Calculated properties

- orthorhombic Hf3VCN3 (Amm2, No. 38), shear strain of +3% between the [010] and [001] directions: LAK (remark: doubtful) ΔE vs. the undeformed cell 5.418 meV/atom, shear component of the stress tensor 4.990 GPa
- hexagonal EuYRu4Al6 (P6/mmm, No. 191): DFT (PBEsol) enthalpy of formation -0.5 eV per atom
- InAlB2N4 (Pm), +1% biaxial strain in the (010) plane: DFT (PBE) ΔE vs. the undeformed cell 2.319 meV/atom, avg. in-plane stress (+ = tension) 4.126 GPa
- monoclinic ScGa2AlN4 (Pm, No. 6): DFT (PBEsol) directionally averaged hole effective mass (harmonic mean) 1.380 m_0
- hexagonal cadmium sulfide (CdS) (P6_3mc, No. 186), constrained to the CdSe lattice: DFT-LDA (remark: without LO-TO splitting) maximum zone-center phonon frequency (no LO-TO splitting) 253 1/cm [expt.: CdS (F-43m): highest zone-centre phonon = 246 cm⁻¹ (film, 4.1 nm, 100 K, in situ resonant Raman)]
- L12 Ni3Ga: DFT (PBEsol) enthalpy of formation -0.3 eV per atom
- monoclinic Ti2CoPtSi2 (P2_1/m, No. 11): DFT (PBE) density of states within about 0.4 eV of the Fermi energy 0.650 states/eV per atom
- anatase titanium dioxide, 4 GPa: rigid-ion Morse (force field) atomic volume 11 Å³/atom [expt.: TiO2 (I41/amd) at ambient pressure: volume = 11.36 Å³/atom (diffraction)]